DFT results

| formula | space group | case | experiment | theory | remark | result |
|---|---|---|---|---|---|---|
| thortveitite-type In2Si2O7 | - | +1.2% uniaxial strain along [100] | - | DFT-PBEsol | - | electron effective mass m* 0.35 m_e |
| L12 TiPt3 | Pm-3m | +0.5% biaxial strain in the (110) plane | unstrained TiPt3 (Pm-3m): volume = 14.80 Å³/atom (diffraction) | DFT-PBEsol | - | volume per atom 15 Å^3/atom |
| AuFeV2O7 | C2 | +1.5% biaxial strain in the (001) plane, other dimensions held | - | DFT-PBE | - | largest local spin magnetic moment μ_spin 3.931 μB; ΔE vs. the undeformed cell 2.151 meV atom⁻¹; ⟨σ_∥⟩ (tension positive) 2.034 GPa |
| orthorhombic HfZrTi2Si4 | Pmmm, orthorhombic | at 20 GPa | - | DFT-PBEsol | - | volume per atom 14 Å^3/atom |
| rhombohedral Mn2STe | R-3m, rhombohedral | - | - | DFT-PBEsol | not the ground state; doubtful: it includes the strain energy of another functional's geometry | E_f -0.1 eV atom⁻¹ |
| trigonal MoSSe | P-3m1, trigonal | +1.5% uniaxial strain along [0001] | - | PBE+D3(BJ) | - | average strain perpendicular to the loading direction -0.063 % |
| Sn2SeTe | R-3m | at 1.5 GPa | - | DFT-PBE | - | volume per atom 29 Å^3/atom |
| tetragonal HfZr3N4 | P4/mmm, tetragonal | - | - | DFT (LDA) | - | total DOS at the Fermi energy 0.314 states/eV per atom |
| rock-salt ZnO | - | +2% uniaxial strain along [110] | unstrained ZnO (P63mc): volume = 11.80 Å³/atom (diffraction) | PW91 | - | volume per atom 10 Å^3/atom |
| InSc3AlN5 | Cm | - | - | DFT-r2SCAN | - | volume per atom 11 Å^3/atom |
| VWSe4 | Cmmm | on the lattice of NbWSe4 | - | DFT (LDA) | - | density of electronic states g(E) within roughly 0.2 eV on either side of the Fermi level 0.890 states/eV per atom; degree of spin polarisation around E_F 15.55 %; largest local spin magnetic moment μ_spin 0.550 μB |
| hexagonal HfTaFe4 | P63mc, hexagonal | - | - | DFT (LDA) | - | density of electronic states g(E) within roughly 0.4 eV on either side of the Fermi level 1.293 states/eV per atom; degree of spin polarisation around E_F -10.62 %; largest local spin magnetic moment μ_spin 1.389 μB |
| monoclinic NbMn7O12 | Cm, monoclinic | - | - | PBE+U | - | total magnetic moment per atom 1.5 μB per atom |
| BiSbTe3 | - | freestanding sheet | - | DFT-PBEsol | - | a-axis length 4.290 Å; avg. NN distance r_NN 3.039 Å; vertical distance between the top and bottom atoms 7.431 Å; min. Bi–1NN distance 3.036 Å; maximum distance from Bi to its first-shell neighbors 3.224 Å |
| rhombohedral VGe2Sb | R3m, rhombohedral | +1.2% biaxial strain in the (0001) plane | - | DFT-PBEsol | - | volume per atom 19 Å^3/atom |
| Li2TaNbO6 | P4/m | - | - | SevenNet-l3i5 (machine-learned potential) | without LO-TO splitting | highest-frequency Γ mode without LO–TO splitting 859 cm-1 |